Calculated properties

When eulytite (bismuth orthosilicate) is calculated with G0W0 with spin-orbit coupling, the computed band gap is 5.55 eV. Experimentally, it has an optical gap of 4.35 eV (single crystal, transmission cut-off wavelength).